Within MEAM (force field), CSi3 in R3m (+2.4% biaxial strain in the (0001) plane) is found to have a strain-induced change in total energy of 12.80 meV per atom and an average in-plane stress (tensile positive) of 5.416 GPa.
Experiment gives ZnTe (P63mc) a band gap of 2.3 eV (nanostructure, micro-photoluminescence of single nanowires at room temperature). Within PBE+D3(BJ), wurtzite ZnTe (+2.4% biaxial strain in the (0001) plane) is found to have a calculated smallest valence-to-conduction band gap at the same k-point of 1.194 eV.
TaWN2 in P3m1 (+0.8% biaxial strain in the (0001) plane) was studied in PBE, where its near-Fermi-level density of states (DOS, window half-width ≈ 0.2 eV) equals 0.619 states/eV per atom, its strain-induced change in total energy equals 1.289 meV per atom and its average in-plane stress (tensile positive) equals 2.175 GPa.
Within GFN1-xTB (tight binding), ordered In0.5Ga0.5N in P3m1 (+2.4% shear strain between [0001] and [1-100]) (remark: without LO-TO splitting) is found to have a maximum zone-center phonon frequency (no LO-TO splitting) of 465 1/cm.
Within PBEsol, Al3P2Sb in P3m1 is found to have a bulk elastic modulus of 71 GPa.
Within rev-vdW-DF2, ZnPb4SSe4 in I4mm is found to have a ΔEf of -0.51 eV/atom.
Within LDA, ScSbSe2Te in R3m (remark: doubtful: it includes the strain energy of another functional's geometry) is found to have a ΔEf of -0.81 eV/atom.
LuCoGe2O7 in Cmme was studied in PBE+U, where its magnetic moment equals 0.00 μ_B/atom.